DFT results

r2SCAN+rVV10 gives B4 In2 P1 Sb5 [P3m1] ((0001) biaxial strain, ε = -1.5%) a cell length a of 3.430 Å, a c-axis length of 25.18 Å, a ρ of 5.907 g/cm3, a mean distance to the closest neighbouring atom of 2.296 Å, a minimum first-shell coordination distance d_min of B of 2.062 Å and a longest center-to-vertex distance in the B coordination polyhedron of 2.330 Å.
DFT (PBEsol) gives Mn1 Nb2 Pt9 [P4/mmm] a cell length a of 3.938 Å, a c-axis length of 11.75 Å, a ρ of 18.19 g/cm3 and a mean distance to the closest neighbouring atom of 2.740 Å.
r2SCAN+D3(BJ) gives N [Pa-3] a cell length a of 5.406 Å, a ρ of 1.178 g/cm3 and a mean distance to the closest neighbouring atom of 1.106 Å. Measurements on it find a = 5.661 Å (α, below -237.6 C) and a density of 1.026 g/cm³ (solid, solid at low temperature).
r2SCAN meta-GGA predicts that La1 O1 S1 [Cmce] ((010) biaxial strain, ε = -2.4%) has a cell length a of 12.94 Å, a b of 6.052 Å, a c-axis length of 5.797 Å, a ρ of 5.473 g/cm3, a mean distance to the closest neighbouring atom of 2.273 Å and a minimum first-shell coordination distance d_min of S of 2.083 Å. Experiment gives La1 O1 S1 (Cmce) a = 13.215, b = 5.943, c = 5.938 Å (diffraction, on the paper's own axes).
DFT (PBEsol) predicts that FePt4Zn [P4/mmm] has a cell length a of 2.747 Å, a c-axis length of 11.24 Å, a ρ of 17.66 g/cm3 and a mean distance to the closest neighbouring atom of 2.635 Å.
r2SCAN meta-GGA gives C1 Ge3 Si2 [P3m1] (under 8 GPa) a cell length a of 3.594 Å, a c-axis length of 18.14 Å, a ρ of 4.681 g/cm3, a mean distance to the closest neighbouring atom of 2.144 Å, a minimum first-shell coordination distance d_min of Si of 1.891 Å and a longest center-to-vertex distance in the Si coordination polyhedron of 2.356 Å.
DFT (PBEsol) gives Au1 Bi1 O2 [C2/m] a cell length a of 12.05 Å, a b of 3.600 Å, a c-axis length of 6.627 Å, a ρ of 10.27 g/cm3, a mean distance to the closest neighbouring atom of 2.050 Å and a lattice parameter β (conventional cell) of 99.69 °.
r2SCAN meta-GGA gives C1 Si7 [Pm] (under 5 GPa) a cell length a of 5.960 Å, a b of 3.565 Å, a c-axis length of 6.245 Å, a ρ of 2.611 g/cm3, a mean distance to the closest neighbouring atom of 2.109 Å and a minimum first-shell coordination distance d_min of C of 1.919 Å.
r2SCAN meta-GGA gives N2 Sc1 Y1 [C2/m] (-1.5% [010] uniaxial strain) a cell length a of 5.789 Å, a b of 9.868 Å, a c-axis length of 5.772 Å, a ρ of 5.177 g/cm3, a mean distance to the closest neighbouring atom of 2.298 Å and a minimum first-shell coordination distance d_min of Y of 2.333 Å.
r2SCAN meta-GGA gives LaLuCu2O6 [R32] a cell length a of 5.449 Å, a c-axis length of 12.84 Å, a ρ of 8.101 g/cm3 and a mean distance to the closest neighbouring atom of 2.018 Å.
r2SCAN meta-GGA predicts that In4PAs2Sb [P-4m2] has a cell length a of 4.367 Å, a c-axis length of 12.30 Å, a ρ of 5.392 g/cm3 and a mean distance to the closest neighbouring atom of 2.649 Å.
HSE06+D3 gives C5H5FBrN [P2_1/m] (under 6 GPa) a cell length a of 6.229 Å, a b of 5.406 Å, a c-axis length of 7.429 Å, a ρ of 2.413 g/cm3, a mean distance to the closest neighbouring atom of 1.185 Å and a minimum first-shell coordination distance d_min of N of 1.056 Å.